Calculated properties

Within PBEsol+D3(BJ), a two-dimensional crystal of rhombohedral GaS (space group #166) (2-layer stack) is found to have a theoretical band gap of 1.88 eV. As measured, GaS (3-layer polytype, R-3m) has a band gap of 2.55 eV (film, room-temperature photoluminescence).
monoclinic GeP (space group #12) was studied in PBE+D3(BJ), where its theoretical band gap equals 0.31 eV. In experiments on it, the band gap is 0.9 eV.